Simulation summary

Calculations on 4H-barium ruthenate [P6₃/mmc, #194] (+3% isotropic strain within the (0001) plane) with PET-OMAD-S (machine-learned potential) yield an average volume per atom of 13.8 Å³/atom. Experiment gives unstrained BaRuO3 (R-3m) a volume of 13.78 Å³/atom (diffraction).

Calculations on Ni₂Co₃Si₁₀ [C2/m, #12] with GFN1-xTB (tight binding) (remark: without LO-TO splitting) yield a maximum zone-center phonon frequency (no LO-TO splitting) of 359 cm⁻¹.

Calculations on ZnCdSSe [Pmc2₁, #26] (uniaxial strain ε = +1.2% along [010]) with DFT (PBEsol) (remark: without LO-TO splitting) yield a maximum zone-center phonon frequency (no LO-TO splitting) of 281 cm⁻¹.

Calculations on ZrO₂ (zirconia) [P4₂/nmc, #137] (-3% isotropic strain within the (001) plane) with rigid-ion Morse (force field) (remark: doubtful) yield an E(ε) − E(0) of 49.51 meV atom⁻¹ and an avg. in-plane stress (+ = tension) of -25.26 GPa.

With HSEsol, we obtain for GaBP₂ [P4̄m2, #115] (lattice parameters set to AlBP₂ values) a theoretical energy gap of 0.97 eV.

With HSE06@PBE, we obtain for Zn₂SSe [P3m1, #156] (+2.4% isotropic strain within the (0001) plane) a theoretical lowest direct bandgap of 2.517 eV.

Calculations on Cu2ZnTiS4 [I-4] with MACE-MPA-0 (machine-learned potential) yield a formation energy of -0.75 eV atom⁻¹.

Calculations on ScSbSe₃ [Pnma, #62] with PBEsol+D3(BJ)-ATM yield a theoretical energy gap of 0.93 eV.

Calculations on SnGe₅N₈ [R3̄m, #166] with HSE06@PBE yield a theoretical energy gap of 2.55 eV.

With DFT (PBEsol), we obtain for TiZr₂HfO₈ [Pm, #6] (-2.25% isotropic strain within the (100) plane) a longest center-to-vertex distance in the Ti coordination polyhedron of 2.274 angstrom and a strain perpendicular to the (100) plane of 1.392 %.

With DFT (PBEsol), we obtain for InScY₂N₄ [P2/m, #10] an electron effective mass of 0.26 m₀.

With DFT-LDA, we obtain for ScBP₂ [P3m1, #156] (remark: without LO-TO splitting) a maximum zone-center phonon frequency (no LO-TO splitting) of 735 cm⁻¹.

With revTPSS, we obtain for ZrAl₂SrO₆ [R32, #155] (at 16 gigapascals) a theoretical lowest direct bandgap of 3.859 eV.

With GW (G0W0@PBE), we obtain for Mo2SSe3 [P3m1] (+0.75% biaxial strain in the (0001) plane) a theoretical energy gap of 0.96 eV.

With DFT (PBEsol), we obtain for GeSc₂SeTe₃ [Imm2, #44] (uniaxial strain ε = -0.8% along [010]) an average volume per atom of 26.5 Å³/atom.

With DFT (PBEsol), we obtain for Al₃Co [Pm3̄m, #221] (uniaxial strain ε = +2.4% along [111]) a theoretical energy gap of 0.00 eV.

Calculations on Ba3SnTi2O9 [Amm2] with MACE-MPA-0+D3(BJ) (machine-learned potential) yield a frequency of the lowest Γ-point optical mode (negative values denote imaginary frequencies) of 85.15 cm⁻¹.

With DFT (PBEsol), we obtain for Y₂Si₂O₇ (yttrium disilicate) [P2₁/m, #11] an electron effective mass of 0.48 m₀.

With HSE06 hybrid DFT, we obtain for AlB₂N₂P [P3m1, #156] a theoretical energy gap of 0.84 eV.

With PBE+D3(BJ), we obtain for BiBe₂Cl [P3m1, #156] a near-Fermi-level density of states (DOS, window half-width ≈ 0.2 eV) of 0.181 states/eV per atom.

With PW91, we obtain for ZrHfC₂ [P4/mmm, #123] (uniaxial strain ε = -1.2% along [001]) a theoretical energy gap of 0.00 eV.

Calculations on BePbF4 [Pnma] with rev-vdW-DF2 yield an electron effective mass of 0.80 m₀.

Calculations on Al₄P₃Sb [Amm2, #38] with PBE+D3 yield a theoretical energy gap of 0.42 eV.

With DFT (PBEsol), we obtain for cristobalite-type germanium dioxide [P4₁2₁2, #92] (remark: doubtful) an average volume per atom of 14.9 Å³/atom. Experiment gives GeO2 (P42/mnm) a volume of 9.22 Å³/atom (diffraction).